[DFT-PBEsol] AuPd2In2 (space group I4mm): density of electronic states g(E) within roughly 0.2 eV on either side of the Fermi level = 0.393 states/eV per atom
[PET-OMat-S (machine-learned potential)] Mn3IrN (space group Pm-3m) (remark: not the ground state): volume = 11.5 Å3/atom [measured: volume = 11.98 Å³/atom (diffraction)]
[MACE-MPA-0 (machine-learned potential)] CrPtAl (space group P63/mmc) (remark: not the ground state): E_f = -0.52 eV atom⁻¹
[PET-OMat-S (machine-learned potential)] Mg3PN3 (space group P6_3/mmc), lattice fixed to that of Mg3BN3: GH = 40.69 GPa, isotropic Young's modulus in the Voigt–Reuss–Hill (VRH) scheme = 109.1 GPa, elastic stiffness constant C11 = 139.0 GPa, elastic stiffness constant C12 = 104.5 GPa, elastic stiffness constant C13 = 81.29 GPa, elastic stiffness constant C33 = 224.7 GPa
[SCAN] LaSeH (space group P-6m2), lattice fixed to that of LuSeH: computed band gap = 2.25 eV
[DFT-r2SCAN] Sr3Ga2As4 (space group C2/m): E_f = -1.00 eV atom⁻¹
[DFT-r2SCAN] rutile MgF2 (space group P4_2/mnm), (110) plane strained biaxially by +3%: volume = 11.4 Å3/atom [measured: unstrained MgF2 (P42/mnm): volume = 10.73 Å³/atom (diffraction)]
[r²SCAN+rVV10] C2H8CdN2O4Te2 (space group P2_1/c), at 8 gigapascals: hole conductivity effective mass (directional harmonic mean) = 1.367 m_e
[DFT-r2SCAN] monoclinic BaBiO3 (space group C2/m), under uniaxial strain of +4.5% in the [001] direction, other dimensions fixed: computed band gap = 0.26 eV
[DFT-PBEsol] Zr4CuIn3 (space group P4/mmm): incompressibility = 109 GPa
[rev-vdW-DF2] SnPS3 (space group R-3): E_f = -0.43 eV atom⁻¹
[rVV10] Ba2HfO4 (space group I4/mmm), (110) plane strained biaxially by +0.5%: computed Eg (direct) = 3.509 eV
[rev-vdW-DF2] ordered Sn0.625Ge0.375O (space group P4mm): lattice constant a = 3.756 Å, c lattice constant = 18.73 Å, density ρ = 5.904 g/cc, mean distance to the closest neighbouring atom = 2.164 Å, shortest Sn nearest-neighbour distance = 2.218 Å, largest Sn–ligand distance in the first coordination shell = 2.231 Å
[DFT-r2SCAN] Ti2TaMoC3 (space group P-1), P-1 ordered phase, 80% dissimilar pairs: density of electronic states g(E) within roughly 0.4 eV on either side of the Fermi level = 0.416 states/eV per atom
[r²SCAN+D3(BJ)] HfSe2 (space group P6_3/mmc): incompressibility = 38 GPa
[DFT-HSE06] Cs2ThI6 (space group Fm-3m): volume = 51.5 Å3/atom
[DFT-r2SCAN] MoAl5 (space group P321): E_f = -0.27 eV atom⁻¹
[DFT-HSE06] Sc2TiN3 (space group Cmcm) (remark: doubtful: it includes the strain energy of another functional's geometry): energy relative to the ordered I4/mmm structure = 1.224 meV atom⁻¹
[DFT-r2SCAN] NbPt3 (space group Pmmn), (100) plane strained biaxially by +1%: volume = 15.8 Å3/atom [measured: unstrained NbPt3 (P21/m): volume = 15.35 Å³/atom (diffraction)]
[revPBE0] InS (space group P-3m1): computed Eg (direct) = 2.436 eV [measured: InS (orthorhombic, Pnnm): smallest direct gap = 2.58 eV (single crystal, 10 K, optical absorption)]
[PET-OMat-S (machine-learned potential)] BeHg4Te5 (space group I-4), (001) plane strained biaxially by +1.6%: volume = 33.8 Å3/atom
[PBEsol+SOC] MnPt4Zn (space group P4/mmm) (remark: not the ground state): computed band gap = 0.00 eV
[PBE0] TiCoBi (space group F-43m): computed band gap = 1.97 eV
[DFT-PBEsol] Y3Cu2Au (space group P4/mmm): density of electronic states g(E) within roughly 0.2 eV on either side of the Fermi level = 0.578 states/eV per atom